First-principles data

ZnSe, doped with 10^15.87 cm⁻³ N, grown at 1000 °C with anion share 0.45 and 10^0 bar of hydrogen by VASP (PBEsol with hybrid band edges) => log₁₀(p/cm⁻³) 15.73, log10 of the solubility limit in cm⁻³ 17.08, supersaturation of the dopant -0.369 eV
C49 HfSi₂ (Cmcm), (021) surface plane by GGA-PBE => surface energy 1.3 J m⁻²
KAcO2 (R-3m) by HSE => theoretical band gap 4.5 eV
RbTa₂PSe₂ (P6₃/mmc), (0001) surface plane, same orientation, cut at a different position by r2SCAN+rVV10 => surface energy 1.1 J m⁻²
TmOF (R3̄m) by r²SCAN => enthalpy of formation -4.3 eV/atom
MgMoO₃ (P1̄) by r²SCAN => enthalpy of formation -2.4 eV/atom
Ag₃Te₂ (P4/nmm), compare: mixture by RPBE => volume V from the Hammer–Hansen–Nørskov functional (RPBE) 32.55 Å3/atom, ΔEf (RPBE) -0.037 eV/atom
BaPd(SeO₃)₂ (C2/m) by r²SCAN => enthalpy of formation -1.4 eV/atom
ScZrV₂Ge₂ (P4mm) by r²SCAN => average volume per atom 17 Å3/atom
Ba₂ZnAs₂ (Ibam) by HSE => theoretical minimum direct energy gap 1.32 eV
ThSe₂ (Fm3̄m) by r2SCAN+rVV10 => average volume per atom 28 Å3/atom; vs experiment: ThSe2 (Pnma): volume 25.41 Å³/atom (diffraction)
KHS (I4/m), start: r²SCAN by GW (G₀W₀@r2SCAN) => theoretical band gap 5.8 eV
full-Heusler YPd₂Sn, (111) surface plane by r²SCAN => WF 4.5 eV
gallium-doped GeO₂ with a dopant concentration of 10^16 cm⁻³, annealed at 1000 °C after growth at 1100 °C, an anion share of 1 and a hydrogen partial pressure of 10^0 bar by our DFT code (r2SCAN) (remark: hydrogen from H2 or its compound with the anion, whichever gives it the lower chemical potential; an upper limit) => log10 of the compensating charge density in e/cm³ 12
Co2GaGe2 (P-3m1) by GGA-PBE => magnetization M 0.0 μ_B/atom
NbO₂F (P4/mmm) by r2SCAN+rVV10 => enthalpy of formation -3.0 eV/atom